First-principles data

Formula; Space group; System; experimental value; Theory; Volume [Å³ per atom]
orthorhombic Ni4Si3Sn; Cmm2, No. 35; -; -; HSE; 12.6
tetragonal Ag2Al4IrPt; P4mm, No. 99; +3% uniaxial strain along [100]; -; MS-PBEl; 15.1
chalcostibite copper antimony disulfide; -; -3.6% uniaxial strain along [010]; unstrained CuSbS2 (Pnma): volume = 20.70 Å³/atom (diffraction); HSE; 20.6
tetragonal MoPd3Si2; P4/mmm, No. 123; -; -; r²SCAN-L; 14.4